Crystal & Space group & System & Theory & Remark & Volume [Å³/atom] & measured \\
\hline
Y$_3$Se$_2$ & R$\bar{3}$m, #166 & - & DFT-r2SCAN & - & 27 & - \\
SrLaCuS$_3$ & Cmcm, #63 & uniaxial [010] strain of +0.8% & DFT-r2SCAN & - & 24 & - \\
Ti2VTe4 & P-1 & +2.4% biaxial strain in the (001) plane & DFT-r2SCAN & doubtful & 26 & - \\
C2H6Zn & P21/c & at 4 GPa & r2SCAN+rVV10 & - & 7 & - \\
Co$_3$PtPd & R3m, #160 & without spin polarization & DFT-PBEsol & - & 12 & - \\
RuSi & P4/nmm, #129 & - & TM & - & 13 & - \\
CaRu$_2$BGe$_2$ & P4/mmm, #123 & - & DFT-r2SCAN & - & 16 & - \\
Co$_3$IrGe$_4$ & C2/m, #12 & - & DFT-r2SCAN & - & 14 & - \\
NaLi$_2$WF$_6$ & R$\bar{3}$, #148 & - & DFT-r2SCAN & doubtful: a missing or small moment may come from starting with too little spin, or none & 12 & - \\
chalcopyrite CuGaSe$_2$ & - & (110)-plane biaxial strain: +1.6% & DFT-HSE06 & - & 23 & unstrained CuGaSe2 (I-42d): volume 21.76 Å³/atom (293 K, diffraction) \\
C$_6$H$_{18}$SSi$_2$ & C2/c, #15 & under an applied pressure of 8 GPa & PET-MAD-S 1.6+D3(BJ) (machine-learned potential) & - & 7 & C6H18SSi2 (C2/c) at ambient pressure: volume 10.43 Å³/atom (100 K, diffraction) \\
hexagonal WO3 & P6/mmm & - & PET-OMat-S (machine-learned potential) & - & 16 & volume 14.99 Å³/atom (diffraction) \\
TaSi4C5 & P3m1 & - & DFT-PBEsol & - & 11 & - \\
Ta2B & I4/mcm & +3% biaxial strain in the (001) plane & DFT-r2SCAN & - & 14 & unstrained Ta2B (I4/mcm): volume 13.56 Å³/atom (diffraction) \\
Sr$_2$CuP$_2$O$_8$ & C2/m, #12 & - & DFT-r2SCAN & - & 14 & - \\
FeCoSn & P63/mmc & - & MACE-MPA-0 (machine-learned potential) & - & 14 & - \\
RbCdInI$_4$Br$_2$ & C2, #5 & (001)-plane biaxial strain: -0.75% & DFT-HSE06 & - & 43 & - \\
Sn$_4$Si$_3$ & R3m, #160 & - & GFN1-xTB (tight binding) & - & 28 & - \\
α-O & C2/m, #12 & initial structure: C2/c & HSE06+D3 & - & 19 & - \\
Cr$_3$FeAl$_4$ & P4/mmm, #123 & - & DFT-PBEsol & not the ground state & 13 & - \\
WMo$_4$Ni & P3m1, #156 & - & SevenNet-0 (machine-learned potential) & - & 15 & - \\
CaCo$_2$O$_3$ & Cmmm, #65 & - & DFT-PBEsol & - & 11 & - \\
Mo2SSeTe2 & P3m1 & - & rev-vdW-DF2 & - & 22 & - \\
Zr$_2$NiAu & Pmc2$_1$, #26 & - & DFT-r2SCAN & - & 19 & - \\
In$_2$TeO$_6$ & Cmce, #64 & - & DFT-r2SCAN & - & 12 & - \\
La$_2$SbTe & Cmme, #67 & - & DFT (LDA) & - & 33 & - \\
C$_3$H$_7$AsO$_2$ & P$\bar{1}$, #2 & - & r2SCAN+D3(BJ) & - & 11 & - \\
BiSeI & P21/m & - & SevenNet-0+D3(BJ) (machine-learned potential) & doubtful: it relaxed to a cell whose proportions differ from the given one's by over 8% & 34 & BiSeI (Pnma): volume 32.34 Å³/atom (293 K, diffraction) \\
Rb$_4$O$_8$ICl$_3$ & Imm2, #44 & uniaxial [010] strain of +2% & DFT-PBEsol & - & 20 & - \\
MnFeZn2 & I4/mmm & at 3 GPa & SevenNet-l3i5 (machine-learned potential) & - & 13 & - \\
MoTiSiC$_3$ & P3m1, #156 & - & PET-OMat-S (machine-learned potential) & - & 12 & - \\
Cs$_5$AuO$_2$Se & P4/mmm, #123 & - & DFT-HSE06 & - & 38 & - \\